According to DFT (PBEsol), the point defect Si_{Ga} in GaAl2N3 [P3m1, No. 156] (1 out of 4) has a lattice parameter a of 3.107 Å, a c of 7.595 Å, a mean dopant-site bond length (CN = 4) of 1.783 Å and a change in average atomic volume of -1.773 %. At the DFT (r2SCAN) level, Ga3AsN2 [Cmc21, No. 36] shows a lattice parameter a of 10.37 Å, a b-axis lattice constant of 5.937 Å, a c of 5.601 Å, a D_calc of 6.011 g/cm³, an average nearest-neighbor distance ⟨dNN⟩ of 2.050 Å and a separation of the closest pair of atoms of 1.977 Å. According to DFT (PBEsol), a sheet of SiP (remark: doubtful: the k-mesh, or the interpolation on it, may be too coarse) has a lattice parameter a of 3.542 Å and a b-axis lattice constant of 20.27 Å. At the DFT (PBE) level, In2AlN3 [P3m1, No. 156] shows a lattice parameter a of 3.417 Å and a c of 16.80 Å. At the DFT (PBE) level, Al substituting for Ru in Ru [Fm-3m] (1 in 27) shows a lattice parameter a of 3.812 Å, a mean dopant-site bond length (CN = 12) of 2.742 Å and a change in average atomic volume of 0.319 %. According to DFT (PBEsol), Zr2AlC MAX phase has a lattice parameter a of 3.292 Å and a c of 14.52 Å. In the lab, it shows a = 3.324, c = 14.571 Å (polycrystal, XRD). According to DFT (PBE), Rb2SnF6 [P-3, No. 147] has a lattice parameter a of 6.181 Å and a c of 4.955 Å. At the DFT (PBE) level, ordered W0.75Mo0.25O3 [Amm2, No. 38] shows a lattice parameter a of 5.329 Å, a b-axis lattice constant of 10.66 Å and a c of 8.101 Å.